Simulation summary

With HSE06, we obtain for BaNi2P2 in I4/mmm (+3.6% biaxial strain in the (001) plane) a volume of 19.4 Å³ per atom.

Calculations on HfTi₄Mn in C2/m ((001) plane strained biaxially by -1.2%) with HSE06 yield a volume of 16.4 Å³ per atom.

With r²SCAN, we obtain for Li₂MgPbSe₄ in I4̄ a volume of 26.5 Å³ per atom.

With MACE-MPA-0+D3(BJ) (machine-learned potential), we obtain for LuScCu₂O₄ in P3̄m1 a volume of 13.6 Å³ per atom.

Calculations on Sr6Ir3Zn2Cd in Cm with MACE-MPA-0 (machine-learned potential) yield a volume of 34.0 Å³ per atom.

Calculations on Ta₂Mo₃ in Fmmm with MACE-MPA-0 (machine-learned potential) yield a volume of 16.7 Å³ per atom.

Calculations on In3Al4P7 in R3m with GFN1-xTB (tight binding) yield a volume of 23.5 Å³ per atom.

Calculations on K4H3F in I4/mmm (at 1.5 GPa) with WC yield a volume of 19.3 Å³ per atom.

With r²SCAN, we obtain for Hf₂TaNbGe₂ in Immm a volume of 18.2 Å³ per atom.

With r²SCAN, we obtain for Al₃Ni₂ in Immm ((100) plane strained biaxially by +1%) a volume of 13.1 Å³ per atom.

Calculations on Al4SnSb in P4/mmm with MACE-MPA-0 (machine-learned potential) yield a volume of 23.1 Å³ per atom.

Calculations on rhombohedral Se in R3̄ (pressure: 2 GPa) with vdW-DF3-opt2 yield a volume of 23.8 Å³ per atom. Experiment gives Se (R-3) at ambient pressure a volume of 27.51 Å³/atom (diffraction).

With PBEsol, we obtain for MgSnTe₂ in R3̄m a volume of 28.6 Å³ per atom.

Calculations on PtNiCu₂ in I4/mmm with r2SCAN+rVV10 yield a volume of 12.1 Å³ per atom.

Calculations on Sc₂AsTe in R3m with SevenNet-0 (machine-learned potential) yield a volume of 23.3 Å³ per atom.

With PBEsol, we obtain for AuGaS₂ in R3̄m a volume of 19.8 Å³ per atom.

With BEEF-vdW, we obtain for NiAs-type AlAs (uniaxial strain ∥ [0001]: +2%) a volume of 18.8 Å³ per atom. As measured, unstrained AlAs (F-43m) has a volume of 22.67 Å³/atom (diffraction).

Calculations on AgTlTe in Pnma with PET-OMat-S (machine-learned potential) yield a volume of 29.0 Å³ per atom. Measurements on it find a volume of 27.44 Å³/atom (diffraction).

Calculations on ZnTe in F-43m (+2.4% uniaxial strain along [110]) with Stillinger-Weber (force field) yield a volume of 28.6 Å³ per atom. When unstrained ZnTe (F-43m) is measured, the volume is 28.08 Å³/atom (diffraction).

With SG4, we obtain for InAl₂P₂As in I4̄m2 ((110) plane strained biaxially by -3%) a volume of 22.0 Å³ per atom.

With HSE06, we obtain for Y₂ScInN₄ in P4/mmm a volume of 13.3 Å³ per atom.

Calculations on Li₃MoO₃F₃ in R3 (pressure: 6 GPa) with PBEsol yield a volume of 9.4 Å³ per atom.

Calculations on MgPtIn in F-43m with r²SCAN yield a volume of 21.0 Å³ per atom.

Calculations on Ti4Nb7Mo in I4/mmm with PBEsol yield a volume of 16.8 Å³ per atom.

Calculations on MoO₃ in Cc with PBEsol+U yield a volume of 13.6 Å³ per atom. Measurements on MoO3 (Pnma) find a volume of 12.69 Å³/atom (diffraction).

With HSE03, we obtain for Ca₃AlO in Pm3̄m (uniaxial strain ∥ [110]: -1%) (remark: doubtful: the k-mesh, or the interpolation on it, may be too coarse) a volume of 22.5 Å³ per atom.

Calculations on GaSF in R3m with r2SCAN+D3(BJ) yield a volume of 19.0 Å³ per atom.

Calculations on beta-WB in Cmcm (-0.5% uniaxial strain along [001]) with r2SCAN+SOC yield a volume of 10.3 Å³ per atom. As measured, unstrained WB (I41/amd) has a volume of 10.27 Å³/atom (diffraction).

Calculations on Hf₂VAu in P4/mmm with HSE12s yield a volume of 18.7 Å³ per atom.

Calculations on Zr3MnO in Pm-3m (-2% uniaxial strain along [110]) with PBEsol yield a volume of 16.7 Å³ per atom.

With r²SCAN, we obtain for Cu₄Si in I4/m a volume of 11.6 Å³ per atom.

With r²SCAN, we obtain for Ga2InNSb2 in Imm2 a volume of 23.5 Å³ per atom.